Simulation summary

trigonal barium zincate (BaZnO2) [P3121]
functional: r²SCAN
V/N: 16.8 Å3/atom
experiment: volume 16.84 Å³/atom (diffraction)

C11b niobium disilicide [I4/mmm]
functional: r2SCAN+rVV10
calculated band gap Eg: 0.00 eV
experiment: NbSi2 (P6222): band gap 0 eV (a metal, no gap)

tetragonal RaLiCl3 [P4/mbm]
functional: r2SCAN+rVV10
net spin moment: 0.00 μB/atom

Hg2AuTaF6 [P-31m]
functional: r²SCAN
density ρ: 9.39 g/cm^3
energy above the convex hull of competing phases: 48 meV per atom
cohesive energy: 4.09 eV atom⁻¹
N(EF): 0.07 per eV per atom

tetragonal AlInZnS4 [I-4]
functional: r2SCAN+rVV10
largest Brillouin scattering figure of merit n⁷p²/ρv: 454 10⁻⁹ m² s/kg
pressure coefficient of the mean refractive index: 12.39 10⁻³ per GPa
stress-optical constant C_max: 20.71 per TPa
highest AO figure of merit for longitudinal acoustic waves: 9.47 10⁻¹⁵ s³/kg

trigonal SnCo3MnTi [P3m1]
functional: r²SCAN
V/N: 13.2 Å3/atom

cubic Be2PtNi [Fm-3m]
functional: a learned potential, which relaxed it where DFT didn't
volume after relaxation with a machine-learning potential only: 9.97 Å3/atom
MLFF formation energy at the MLFF-optimized geometry: -0.658 eV atom⁻¹
energy above the hull after geometry optimization with a machine-learning force field alone: -37 meV per atom

tetragonal LaNaOS [P4/nmm]
functional: r2SCAN+rVV10
min. optical phonon freq.: 64 1/cm
max. Gamma-point phonon frequency (incl. LO/TO splitting): 535 1/cm
total width Δω of the hyperbolic spectral ranges: 264 1/cm

rhombohedral AlY3S6 [R3]
functional: r²SCAN
calculated band gap Eg: 2.57 eV

orthorhombic PdHg2F4 [Immm]
functional: r2SCAN, of the electrons alone, at long wavelengths
birefringence magnitude: 0.574
refraction index: 2.002

hexagonal PdPo [P63/mmc]
functional: r²SCAN
net spin moment: 0.00 μB/atom

tetragonal Zn2Au2Cs [I4/mmm]
functional: r2SCAN+rVV10
V/N: 23.9 Å3/atom